| Compound | Space group | Case | Method | Result | experimental value |
|---|---|---|---|---|---|
| orthorhombic Zr₂TaNb₂N₅ | Imm2 | +1% [100] uniaxial strain | SevenNet-l3i5 (machine-learned potential) | atomic volume 11.5 Å3/atom | - |
| W3Re | P2/m | -1% biaxial strain in the (001) plane | DFT-PBEsol | atomic volume 15.2 Å3/atom | - |
| rhombohedral HgPbO₃ | R32 | +2% equibiaxial strain in (0001) | DFT-PBEsol | strain energy 7.534 meV per atom; avg. in-plane stress (+ = tension) 4.030 GPa | - |
| orthorhombic CsCu₂Br₃ | Cmcm | - | HSEsol | computed minimum direct band gap 3.353 eV | optical gap = 3.89 eV (powder, photoluminescence excitation peak at room temperature) |
| TiN | - | - | SevenNet-l3i5 (machine-learned potential) | Hill-averaged shear modulus GH 140.2 GPa; Hill-averaged Young's modulus 362.3 GPa; elastic stiffness coefficient c11 509.5 GPa; elastic stiffness coefficient c12 180.5 GPa; elastic stiffness coefficient c44 126.0 GPa; Poisson's ratio from the Hill-averaged bulk and shear moduli 0.292 | shear modulus = 176.2 GPa, Young's modulus = 450 GPa (298 K), C11 = 625 GPa (cubic), C12 = 165 GPa (cubic), C44 = 163 GPa (cubic), Poisson's ratio = 0.25 |
| rhombohedral Ga₅AlN₆ | R3 | - | DFT-PBE | formation energy from the elements -0.61 eV atom⁻¹ | - |
| SiNb2N3 | P-3m1 | -1.2% biaxial strain in the (0001) plane | DFT-PBE | atomic volume 9.6 Å3/atom | - |
| monoclinic GeSi₂O₆ | C2 | -1.5% equibiaxial strain in (100) | DFT-PBE | atomic volume 13.4 Å3/atom | - |
| GeSe | - | 2D form | DFT-HSE06 | conduction band minimum below the vacuum level 3.26 eV | - |
| rhombohedral Bi₂RuFeO₆ | R3 | - | DFT-r2SCAN | formation energy from the elements -1.28 eV atom⁻¹ | - |
| Pt | - | - | DFT-PBEsol | elastic stiffness coefficient c44 80.58 GPa; Poisson's ratio from the Hill-averaged bulk and shear moduli 0.392; transverse wave speed cT in a polycrystalline solid 1.777 km s⁻¹; elastic Debye temperature θD 242.7 K | C44 = 76 GPa (fcc), Poisson's ratio = 0.39 (298 K), transverse speed of sound = 1730 m/s (293 K), Debye temperature = 233 K (calorimetric, low temperature) |
| Sb2Te3 | - | sheet | HSE06@PBE | ionization potential (IP) 4.97 eV | - |
| ScIn2AlO6 | R3 | +2.4% biaxial strain in the (0001) plane | MACE-MPA-0+D3(BJ) (machine-learned potential) | atomic volume 11.8 Å3/atom | - |
| tetragonal Cu₂Cd₂N | P4/mmm | - | DFT-r2SCAN | DOS within ~0.2 eV of EF 0.360 states/eV per atom | - |
| monoclinic Ti₂Nb₅ | C2/m | -2% equibiaxial strain in (001) | DFT-PBE | maximum first-shell Nb–neighbour separation r_max 3.395 Å; relative change in the (001) interplanar spacing 2.318 % | - |
| BeFeCo2 | P4/mmm | - | DFT-PBEsol | net spin moment 1.08 μ_B/atom | - |